Computed values

We ran PET-OMat-S (machine-learned potential) on Co2K5S4Br (I4mm) and found that its volume is 27.8 Å³ per atom.
We ran r2SCAN+rVV10 on HgBr (I4/mmm) and found that its volume is 30.2 Å³ per atom. In the lab, it shows a volume of 30.00 Å³/atom (diffraction).
We ran r²SCAN on Al2Te3 (I41md) (+3.6% uniaxial strain along [110]) and found that its volume is 36.2 Å³ per atom.
When Zr6ZnSb2 (P-62m) (at 2 GPa) is calculated with r²SCAN, the volume is 21.6 Å³ per atom.
We ran r²SCAN on Fe2Si8As3P5 (P1) (P1 ordering, 42% unlike pairs) and found that its volume is 16.6 Å³ per atom.
We ran MACE-MPA-0 (machine-learned potential) on AlCu3Co4 (Cm) and found that its volume is 11.6 Å³ per atom.
When SnAu2Sb (P-6m2) is calculated with GGA-PBEsol, the volume is 23.0 Å³ per atom.
When Ti2MnPt2CuSn2 (P-4m2) is calculated with GGA-PBEsol, the volume is 15.5 Å³ per atom.